Simulation summary

With PBE, we obtain for tetragonal AgScTe2 in No. 123 (at 1 GPa) a volume of 25.9 Å^3/atom. Calculations on tetragonal BaCaPb2O6 in No. 123 with LDA yield a computed E_gap of 0.00 eV. With PBE, we obtain for a freestanding sheet of NbWTe4 a density of states within about 0.2 eV of the Fermi energy of 0.666 states/eV per atom. Calculations on TiNb3Li4 in Im-3m (-3% biaxial strain in the (111) plane, other dimensions held) with PBE yield a density of states within about 0.2 eV of the Fermi energy of 0.501 states/eV per atom. With PBE0, we obtain for monoclinic MgZnO2 in No. 12 (+1% uniaxial strain along [010]) a computed direct band gap of 4.536 eV. In experiments on MgZnO2 (alloy, P63mc), the band gap is 4.5 eV (film). Calculations on pyrochlore Bi2Sn2O7 in Fd-3m (+1% uniaxial strain along [001]) with PBE yield a crystallographic density D_x of 8.171 g/cm³, a mean NN distance of 2.161 Å, a minimum first-shell distance around Bi of 2.331 Å, a longest Bi–neighbour distance in the first coordination sphere of 2.631 Å and a mean transverse strain ε_trans of -0.284 %. Calculations on monoclinic Fe3PdNi2 in No. 12 (-2% biaxial strain in the (001) plane) with PET-OMat-S (machine-learned potential) yield a volume of 11.9 Å^3/atom. Calculations on rhombohedral Tl3SbS3 in No. 160 with PBE yield a direction-averaged hole mass m_h (harmonic mean) of 0.502 mₑ. In experiments on Tl3SbS3 (R3m), the hole mass is 0.196 m_e (light holes, 10 K, from exciton line shapes in wavelength-modulated reflection). With PBEsol, we obtain for a freestanding sheet of SnTiSe4 (on the lattice of SnGeSe4) a density of states within about 0.2 eV of the Fermi energy of 0.281 states/eV per atom. Calculations on hexagonal PbTiO3 (PTO) in No. 194 with optB88-vdW yield a computed direct band gap of 2.023 eV. With PBEsol, we obtain for cubic MgZnSc4O8 in No. 216 an ε(0) of 15.9. With rev-vdW-DF2, we obtain for trigonal W4Se7Te in No. 156 a computed direct band gap of 1.192 eV.